DFT results

In the lab, LiIO3 (P63) shows a bulk modulus of 33.5 GPa. PBEsol predicts that α-LiIO3 has a bulk modulus K of 39 GPa.

Experiment gives CaCN2 (R-3m) at ambient pressure a volume of 14.54 Å³/atom (diffraction). PBEsol gives CaCN2 (R-3m, rhombohedral) (at 5 GPa) a volume of 13.4 A^3/atom.